Simulation summary

Mg2Zn4S3Te3 (space group Cm, monoclinic), In substituting for Zn (InZn) (next to 1 S and 3 Te), 1-in-12 replacement; r2SCAN; lattice parameter a: 7.241 Å; length of lattice vector b: 12.54 Å; unit-cell edge length c: 6.823 Å; average bond length at the dopant site (4 nearest neighbors): 2.687 Å; relative variation of the volume per atom: 2.412 %
epsilon-InSe (space group P-6m2), under -2% of biaxial strain in the (0001) plane; PBE+D3(BJ); lattice parameter a: 3.944 Å; unit-cell edge length c: 16.80 Å; vs observed: unstrained InSe (P-6m2): a = 4.005, c = 16.64 Å (X-ray diffraction)
GeSi3 (space group R3m, rhombohedral); PBEsol; lattice parameter a: 3.880 Å; unit-cell edge length c: 38.01 Å; calculated density: 3.155 g/cm3; mean nearest-neighbour distance: 2.366 Å; average distance from Ge to its 4 nearest neighbors: 2.388 Å
HfZrCN (space group R3m), Pb substituting for Hf, 1 in 7; PBE; lattice parameter a: 3.312 Å; unit-cell edge length c: 16.15 Å; average bond length at the dopant site (6 nearest neighbors): 2.509 Å; relative variation of the volume per atom: 3.058 %
Ge3Si5 (space group R3m, rhombohedral), Ga substituting for Si (GaSi) (site 4 of 5), 1-in-20 replacement; PBE; lattice parameter a: 3.949 Å; unit-cell edge length c: 38.80 Å; average bond length at the dopant site (4 nearest neighbors): 2.428 Å; relative variation of the volume per atom: 0.697 %
ZrMoS4 (space group P-6m2, hexagonal), vanadium substituting for Zr, 1-in-4 replacement; PBE+D3(BJ); lattice parameter a: 3.289 Å; unit-cell edge length c: 11.96 Å; average bond length at the dopant site (6 nearest neighbors): 2.375 Å; relative variation of the volume per atom: -3.316 %
Si3C2Ge (space group I-4m2), P substituting for Ge, 1 in 5; r2SCAN; lattice parameter a: 3.305 Å; average bond length at the dopant site (4 nearest neighbors): 2.234 Å; relative variation of the volume per atom: -0.885 %
FeSi-type CoGe; PBE; lattice parameter a: 4.639 Å; vs observed: a = 4.639 Å (cubic B20 (FeSi type), 300 K, powder x-ray diffraction)
CuGaSSe (space group Cc, monoclinic); PBEsol; lattice parameter a: 7.676 Å; length of lattice vector b: 7.677 Å; unit-cell edge length c: 6.590 Å; calculated density: 5.115 g/cm3; mean nearest-neighbour distance: 2.303 Å; ∠(a, c) of the conventional cell: 125.2 °
MoSiC2 (space group P3m1, trigonal), N substituting for C (NC) (site 4 of 6), 1-in-24 replacement; PBEsol; lattice parameter a: 3.081 Å; unit-cell edge length c: 16.67 Å; average bond length at the dopant site (4 nearest neighbors): 1.993 Å; relative variation of the volume per atom: -0.391 %
PdNiSi2 (space group Pmn21, orthorhombic); PBE; lattice parameter a: 3.411 Å; length of lattice vector b: 5.430 Å; unit-cell edge length c: 5.923 Å; calculated density: 6.699 g/cm3; mean nearest-neighbour distance: 2.358 Å; closest atom–atom distance: 2.357 Å
HfZrSi2 (space group Pmc21, orthorhombic); PBE; lattice parameter a: 3.796 Å; length of lattice vector b: 5.285 Å; unit-cell edge length c: 6.960 Å; calculated density: 7.751 g/cm3; mean nearest-neighbour distance: 2.601 Å; closest atom–atom distance: 2.473 Å
WMo3N4 (space group P-6m2, hexagonal); PBEsol; lattice parameter a: 2.837 Å; unit-cell edge length c: 11.35 Å
SiGe (space group Pmma, orthorhombic), -1.2% in-plane biaxial strain, (100)-oriented (pseudocubic {110}); PBEsol; lattice parameter a: 3.951 Å; length of lattice vector b: 3.888 Å; unit-cell edge length c: 5.485 Å
Cd2AsI (space group P3m1, trigonal); PBE+D3(BJ); lattice parameter a: 4.502 Å; unit-cell edge length c: 7.563 Å; calculated density: 5.336 g/cm3; mean nearest-neighbour distance: 2.684 Å; mean interlayer d-spacing: 7.563 Å
GaAlAsSb (space group R3m, rhombohedral), Te substituting for As (TeAs), 1-in-7 replacement; PBE; lattice parameter a: 4.259 Å; unit-cell edge length c: 20.96 Å; average bond length at the dopant site (4 nearest neighbors): 2.794 Å; relative variation of the volume per atom: 2.733 %
InAl5N6 (space group P3m1, trigonal), Zn substituting for Al (ZnAl) (site 1 of 5), 1-in-20 replacement; PBEsol; lattice parameter a: 3.175 Å; unit-cell edge length c: 15.54 Å; average bond length at the dopant site (4 nearest neighbors): 1.998 Å; relative variation of the volume per atom: 0.559 %
LiLaSb2 (space group P4/nmm, tetragonal), Ba substituting for La (BaLa), 1-in-8 replacement; PBEsol; lattice parameter a: 4.363 Å; unit-cell edge length c: 10.93 Å; average bond length at the dopant site (12 nearest neighbors): 3.481 Å; relative variation of the volume per atom: 1.388 %
TaNbCN (space group R3m, rhombohedral), W substituting for Nb (WNb), 1-in-7 replacement; PBEsol; lattice parameter a: 3.125 Å; unit-cell edge length c: 15.33 Å; average bond length at the dopant site (6 nearest neighbors): 2.211 Å; relative variation of the volume per atom: -0.301 %
Pt3PdGeSi3 (space group Pm, monoclinic), +1.5% biaxial strain in the (100) plane, indexed on the ordered cell; PBEsol; lattice parameter a: 5.535 Å; length of lattice vector b: 3.643 Å; unit-cell edge length c: 6.086 Å
TiWAl4 (space group Amm2, orthorhombic), Hf substituting for Ti (HfTi), 16.7% Hf-doped; PBE; lattice parameter a: 4.068 Å; length of lattice vector b: 3.864 Å; unit-cell edge length c: 11.99 Å; average bond length at the dopant site (12 nearest neighbors): 2.865 Å; relative variation of the volume per atom: 1.012 %
Rh2O3(II)-type In2O3; PBE; lattice parameter a: 8.086 Å; length of lattice vector b: 5.593 Å; unit-cell edge length c: 5.685 Å; calculated density: 7.172 g/cm3; mean nearest-neighbour distance: 2.171 Å; average distance from In to its 6 nearest neighbors: 2.227 Å; vs observed: a = 7.929, b = 5.482, c = 5.59 Å (powder, on the paper's own axes); In2O3 (bcc, Ia-3): density = 7.18 g/cm³
BeTa3Ga (space group C2/m, monoclinic), Al substituting for Ga (AlGa), 1-in-6 replacement; PBEsol; lattice parameter a: 9.464 Å; length of lattice vector b: 9.463 Å; unit-cell edge length c: 3.360 Å; average bond length at the dopant site (9 nearest neighbors): 2.660 Å; relative variation of the volume per atom: 0.181 %
CdHg2Zn3Te6 (space group P3m1, trigonal); LDA; lattice parameter a: 4.394 Å; unit-cell edge length c: 21.68 Å